* ScCoIrB2 (I-4m2): r2SCAN meta-GGA DOS at the Fermi level (SOC included) 0.39 per eV per atom, cohesive energy with SOC 6.14 eV/atom
* KNiAsO4·H2O (Pmn2_1): r2SCAN+U net magnetic moment μ 0.0 μ_B/atom
* FeAl2 (Fd-3m): r2SCAN meta-GGA (remark: metallic, and in good metals electrons carry most of the heat) Pugh ratio (K/G) 1.73, longitudinal elastic wave velocity (vl) 6.76 km s⁻¹, transverse elastic wave velocity vt 3.86 km s⁻¹, Debye velocity 4.29 km s⁻¹, Debye temperature θD 535 K, lower limit of lattice thermal conductivity 1.4 W/(m K)
* NaGaSn2Br6 (R3): HSE06 hybrid DFT theoretical electronic band gap 3.0 eV
* Ba2BiHfO6 (I4/m): r2SCAN meta-GGA theoretical electronic band gap 0.0 eV
* YCo2Sb2 (P4/nmm): r2SCAN meta-GGA ratio of absorption cross-section to particle volume for a small sphere suspended in water at wavelengths of 400 to 700 nm 16 μm²/μm³, ratio of absorption cross-section to particle volume for a small sphere suspended in water at wavelengths of 700 to 1350 nm 7.6 μm²/μm³
* RhIrBr6 (C2): r2SCAN+rVV10 me* 2.00 m0
* AgCu5S4 (Pmmn): r2SCAN meta-GGA ΔEf -0.2 eV/atom
* Tm3PbC (Pm-3m): r2SCAN meta-GGA Tm 5d PDOS at EF (states/eV/Tm atom) 0.63, Pb 6s PDOS at EF (states/eV/Pb atom) 0.025, Pb 6p PDOS at EF (states/eV/Pb atom) 0.049, C 2p PDOS at EF (states/eV/C atom) 0.061
* Sc2ZrPt3 (Cmmm): r2SCAN meta-GGA Zr quadrupolar coupling constant CQ (absolute value) 4.80 MHz, max. NQR freq. (Zr) 1.28 MHz
* NbW7 (P4/mmm): r2SCAN meta-GGA number of 4d electrons per niobium atom in filled states 4.3, normalized first moment of the occupied Nb 4d projected density of states about EF -2.76 eV, number of 5d electrons per tungsten atom in filled states 4.9, normalized first moment of the occupied W 5d projected density of states about EF -2.96 eV
* CeTeSe (Immm): r2SCAN+rVV10 net magnetic moment μ 0.3 μ_B/atom
* La3RuGa3Ge2 (P-62m): r2SCAN meta-GGA La 5d PDOS at EF (states/eV/La atom) 0.62, La 4f PDOS at EF (states/eV/La atom) 0.044, Ru 4d PDOS at EF (states/eV/Ru atom) 0.56, Ga 4s PDOS at EF (states/eV/Ga atom) 0.028, Ga 4p PDOS at EF (states/eV/Ga atom) 0.26, Ge 4s PDOS at EF (states/eV/Ge atom) 0.010
* Rb2MgBr4 (P21/m): r2SCAN+rVV10 effective hole mass parallel to b 0.48 m0
* pyrochlore In2Ir2O7: r2SCAN meta-GGA d(log moment)/d(log volume) 0.04, hydrostatic bulk modulus 217 GPa
* TaAl3 (I4/mmm): r2SCAN meta-GGA mean imaginary dielectric constant ε₂ due to interband transitions at wavelengths of 800 to 2500 nm 36
* Mg2Ni3Si5 (Cmc2_1): r2SCAN meta-GGA cell volume per atom 13 Å³ per atom
* CuAsBr (R-3m): r2SCAN+rVV10 mean Bader atomic volume of copper 14.7 Å³, mean Bader atomic volume of arsenic 23.4 Å³, mean Bader atomic volume of bromine 30.4 Å³
* KClO3 (Pnma): HSE06 hybrid DFT theoretical direct gap Eg^dir 7.34 eV, theoretical band gap with SOC 7.33 eV; vs expt.: KClO3 (P21/m): band gap = 8.0 eV (reflection and photoemission yield spectra)
* Pd5AlSn (P4/mmm): r2SCAN meta-GGA unscreened Drude ħω_p 5.50 eV, minimum principal-axis bare plasma energy ħω_p,min 5.42 eV, quasi-static Q_LSPR (−ε1/ε2) at 633 nm 0.49, total solar absorptance of an opaque surface 35 %, luminous transmittance of a 10 nm thick film 28 %, bandwidth of hyperbolic dispersion 0.00 eV
* V3CoNi4 (I4/mmm): r2SCAN meta-GGA electric field gradient (EFG) Vzz at cobalt nuclei -4.54 ×10²¹ V/m², EFG asymmetry parameter η at the Co site 0.00, Co quadrupolar coupling constant CQ (absolute value) 46.1 MHz, max. NQR freq. (Co) 9.87 MHz, electric field gradient (EFG) Vzz at nickel nuclei -1.69 ×10²¹ V/m², EFG asymmetry parameter η at the Ni site 0.73
* Ba2MnNbO6 (I4/mmm): r2SCAN+U theoretical direct gap Eg^dir 1.31 eV
* RbSrSiO3(OH) (P21): r2SCAN meta-GGA avg. Bader charge (Rb) 0.84 e, avg. Bader charge (Sr) 1.67 e, avg. Bader charge (H) 0.62 e, avg. Bader charge (Si) 3.29 e, avg. Bader charge (O) -1.60 e
* HfTi3Si4 (Pm): r2SCAN meta-GGA intensity reflection coefficient at 450 nm 45 %, intensity reflection coefficient at 550 nm 48 %, intensity reflection coefficient at 633 nm 50 %, intensity reflection coefficient at 650 nm 51 %